DFT results

When bulk AlAs (F-43m) is measured, the band gap is 2.17 eV (298 K). PBE0@PBE predicts that WZ AlAs(11-20) (12.1 Å thick film) has a computed bandgap of 2.88 eV. DFT (LDA) gives a neutral missing N atom (site 4 of 6) in ZrHfN2O (Cm, No. 8) (pure-element reservoirs, 30-atom supercell) (remark: doubtful: it includes the strain energy of another functional's geometry) an E_f of 4.48 eV. optB88-vdW predicts that a sheet of In2SeS (P63mc) (3 layers) (remark: doubtful) has a conduction band minimum below the vacuum level of 5.41 eV. PET-MAD-S 1.6 (machine-learned potential) gives LaYSi (I4/mmm) a C44 of 21.87 GPa. PET-OMAD-S (machine-learned potential) predicts that a neutral missing Se atom in a sheet of ordered SnS1.5Se0.5 (pure-element reservoirs, 36-atom supercell) has an E_f of 1.44 eV. WC predicts that NbTiO4 (I-4m2, No. 119) has an atomic volume of 12.2 Å3/atom. DFT-PBE gives I-site S in AgI (I-4m2, No. 119) ((001)-oriented, in-plane biaxial strain of +3%, 1 of 16 sites doped) a cell parameter a of 4.827 angstrom, a unit-cell parameter c of 6.133 angstrom, an average of the 4 shortest interatomic distances from the doping site of 2.451 angstrom and a per-atom volume change ΔV/V0 of -2.864 %. DFT-PBE predicts that In5Mg(10-10) (P-62m, No. 189) (10.1 Å thick film) has a density of electronic states g(E) within roughly 0.2 eV on either side of the Fermi level of 0.487 states/eV per atom. DFT (LDA) predicts that ordered Sn0.5Ge0.25Si0.25 (P3m1, No. 156) has a polycrystalline shear modulus in the Voigt-Reuss-Hill approximation of 27.76 GPa, an aggregate Young's modulus Y (VRH) of 71.76 GPa, a C11 of 91.76 GPa, a C12 of 43.62 GPa and a C13 of 31.52 GPa. PBE+D3(BJ) gives a sheet of ReMo3S8 (Pm, No. 6) (thickness of 2 layers) an energy of cleavage of 0.60 J m⁻². rev-vdW-DF2 gives a sheet of WSSe (C2/m) (1 layer) an ionization energy of 5.48 eV. DFT-PBEsol predicts that a neutral Mg vacancy in MgZnSSe (P3m1) (36-atom cell) (remark: doubtful) has a net spin magnetization integrated over the cell of 0.498 μ_B and a largest local magnetic moment (spin contribution) of 0.084 μ_B. DFT-PBEsol predicts that MoNbN2 (P-3m1, No. 164) has a density of electronic states g(E) within roughly 0.4 eV on either side of the Fermi level of 0.446 states/eV per atom. As measured, bulk BiCuOTe (P4/nmm) has a band gap of 0.4 eV (optical measurement). DFT (r2SCAN) gives BiCuOTe(1 0 0) (P4/nmm, No. 129) (8.0 Å thick film) a computed bandgap of 0.24 eV. PBE+D3(BJ) predicts that a sheet of MoReS4 (Cm) (1 layer) has a work function φ of 4.48 eV. PET-OMat-S (machine-learned potential) gives FeAuTe2(10-10) (P-3m1, No. 164) (7.2 Å thick film) a surface energy of 0.25 J m⁻². PET-OMAD-S (machine-learned potential) predicts that Ga7As3PSb3 (P1, No. 1) has a longitudinal sound speed in the polycrystalline material of 4.420 km s⁻¹, a polycrystalline transverse sound velocity of 2.544 km s⁻¹ and a θD from elastic constants of 289.4 K. MACE-MPA-0 (machine-learned potential) predicts that CdMnTe2 (P-3m1) (remark: not the ground state) has a lowest optical phonon frequency at Γ (imaginary shown as negative) of 59.09 cm⁻¹. DFT-PBEsol predicts that NiO2 (I4/m, No. 87) has a ΔEf of -0.74 eV/atom. DFT (LDA) gives a sheet of SnPtSe4 (C2/m) (2 layers) a conduction band minimum below the vacuum level of 5.08 eV. DFT (r2SCAN) gives a (110) film of PdNi (thickness ≈ 8 Å, indexed as {100} in the underlying cubic cell) a density of electronic states g(E) within roughly 0.2 eV on either side of the Fermi level of 1.198 states/eV per atom, a spin polarisation of the electronic states near the Fermi level of -74.57 % and a largest local magnetic moment (spin contribution) of 1.058 μ_B. PW91 gives LuScO3(0 0 1) (C2/m, No. 12) (11.7 Å thick film) a computed bandgap of 3.94 eV. MACE-MPA-0 (machine-learned potential) gives orthorhombic TaLaO4(0 1 0) (14.7 Å thick film) a surface energy of 0.70 J m⁻². HSE06@PBE predicts that a (001) film of CaMoO4 (about 8 Å thick) has a computed direct band gap of 5.222 eV.